| Compound | Symmetry | System | Method | Remark | Result | experiment |
|---|---|---|---|---|---|---|
| sinoite (Si₂N₂O) | - | under biaxial strain of +3% in the (001) plane | MACE-MPA-0 (machine-learned potential) | - | strain energy E_s 24.00 meV per atom; mean in-plane stress σ_∥ (positive = tensile) 10.40 GPa | - |
| SnGeTe2 | Pmc21 | - | DFT-LDA | - | average DOS within approximately ±0.2 eV of the Fermi level 0.028 states/eV per atom | - |
| In₂TeSe | #160 | - | HSE06@PBE | doubtful: the gap is so narrow that the bands may be crossed or inverted | calculated energy band gap 0.13 eV | - |
| mu-Co₇Ta₆ | - | - | MACE-MPA-0 (machine-learned potential) | - | elastic stiffness c44 66.43 GPa | - |
| CdMgSc₆C₂ | #225 | under biaxial strain of -1.5% in the (001) plane | optB88-vdW | - | average DOS within approximately ±0.2 eV of the Fermi level 1.282 states/eV per atom | - |
| InSbSe₃ | #71 | - | MACE-MPA-0 (machine-learned potential) | - | V/N 26.5 A^3/atom | - |
| AlNb₄C₃ | #194 | under biaxial strain of -2.25% in the (11-20) plane | DFT (PBE) | - | V/N 12.6 A^3/atom | - |
| CdY₄As₄S | #160 | uniaxial [0001] strain of +2% | PET-OMat-S (machine-learned potential) | - | strain energy E_s 1.432 meV per atom; uniaxial stress (tension positive) 0.720 GPa | - |
| VS₂ | #164 | - | r²SCAN+rVV10 | - | average DOS within approximately ±0.2 eV of the Fermi level 0.736 states/eV per atom; average Fermi velocity 3.065 10⁵ m/s | - |
| PtAgCu2 | R3m | - | DFT (PBEsol) | - | formation energy per atom -0.01 eV per atom | - |
| TiF2Cl2 | Cmmm | -1% biaxial strain in the (010) plane | r2SCAN meta-GGA | - | calculated direct gap E_g,dir 1.535 eV | - |
| TiGeSi | #15 | - | DFT (PBE) | - | V/N 15.1 A^3/atom | - |
| InPS4 | I-4 | - | PBE0@PBE | - | calculated direct gap E_g,dir 4.268 eV | band gap = 3.44 eV |
| ZrHfSrBaO₆ | #216 | under biaxial strain of +2% in the (001) plane | DFT (PBE) | - | calculated energy band gap 3.25 eV | - |
| In2NSe | R-3m | - | DFT (PBE) | - | formation energy per atom 0.12 eV per atom | - |
| MoTe₂ | - | sheet | DFT-LDA | - | lowest optical phonon frequency at Γ (imaginary shown as negative) 118.1 cm⁻¹ | - |
| HgCd₇S₈ | #8 | - | DFT (PBEsol) | - | electron effective mass 0.10 m_e | - |
| NbTiCSi | #160 | - | PET-OMat-S (machine-learned potential) | - | K_0 165 GPa | - |
| Ti₅Zr₃Si₈ | #25 | under 6 GPa | r2SCAN meta-GGA | - | calculated energy band gap 0.00 eV | - |
| HfTe₂ | #164 | under biaxial strain of -1% in the (0001) plane | PBE+rVV10L | - | V/N 29.6 A^3/atom | - |
| VN | #186 | - | DFT (PBEsol) | - | average DOS within approximately ±0.2 eV of the Fermi level 0.468 states/eV per atom; average Fermi velocity 2.275 10⁵ m/s; total energy with respect to the WC structure type 437.6 meV per atom | - |
| Sn4GeSiO8 | P3m1 | - | SevenNet-l3i5 (machine-learned potential) | - | V/N 16.9 A^3/atom | - |
| BiNbTe4 | Imma | +1% biaxial strain in the (010) plane | PET-OMAD-S (machine-learned potential) | - | V/N 32.5 A^3/atom | - |
| Sn₄AgAuCu₄ | #6 | in the Pd₄AuAgSn₄ lattice | DFT-LDA | - | average DOS within approximately ±0.2 eV of the Fermi level 0.359 states/eV per atom | - |